According to HSEsol, a thin film exposing the (112̄0) face of AlScY₂O₆ (thickness ≈ 8 Å, S substituted for the outermost O) has a conduction band minimum below the vacuum level of 3.54 eV. At the DFT-LDA level, Ni2PAs in P-6m2 shows an average DOS within approximately ±0.2 eV of the Fermi level of 0.499 states/eV per atom and an average vF of 5.596 10⁵ m/s. According to DFT (PBEsol), the (112̄0) face of AlGa₃P₃As in R3m (film thickness 3.9 Å) has a conduction band minimum below the vacuum level of 3.82 eV. At the DFT (PBEsol) level, a free-standing 2D crystal of Al₈Te₄SeS₃ shows a CBM effective mass of 0.45 m_e. According to DFT-LDA, HfSSe in P3m1 has a theoretical occupied-unoccupied gap of 0.133 eV. According to LDA (VWN), the (001) surface of WMo in Imma (13.3 Å film) has a theoretical E_gap of 0.00 eV. At the SevenNet-l3i5 (machine-learned potential) level, the (100) face of Ag₂GeS₃ in Cmc2₁ (film thickness 11.7 Å) shows a surface energy of 0.09 J m⁻². At the rSCAN level, vacancy-ordered double perovskite Cs₂TeCl₆ shows a theoretical E_gap of 2.96 eV. As measured, it has an optical gap of 3.15 eV (powder, 300 K, UV-vis absorption). At the DFT (PBE) level, L12 Pb₃Na shows an average DOS within approximately ±0.2 eV of the Fermi level of 0.503 states/eV per atom. At the HSE06@PBE level, the (001) surface of CsAlBr4 in Pnma (10.3 Å film) shows a theoretical E_gap of 5.51 eV. According to DFT-LDA, ZrHfC in Pmn2₁ has an average DOS within approximately ±0.4 eV of the Fermi level of 0.653 states/eV per atom. According to LDA (VWN), the (001) face of rocksalt HfN (film thickness 11.3 Å) has an average DOS within approximately ±0.2 eV of the Fermi level of 0.321 states/eV per atom. According to DFT (PBE), Nb₃Ta₃C₄N₂ in Pm has an E_f of -0.52 eV per atom. At the DFT (PBEsol) level, a neutral vanadium monovacancy (v_V) in VHfN₂ in P3m1 (biaxial ε∥ = +2.4% on (0001), 36 atoms/cell) shows an average DOS within approximately ±0.4 eV of the Fermi level of 0.432 states/eV per atom. At the rev-vdW-DF2 level, Al₂Ru₄NbTi in R3̄m (remark: doubtful) shows an average DOS within approximately ±0.4 eV of the Fermi level of 0.451 states/eV per atom. At the DFT (PBEsol) level, a Si atom occupying an Al lattice site (Si_Al) in AlGaCO in P3m1 (1 out of 9) shows a substitutional energy of 1.67 eV.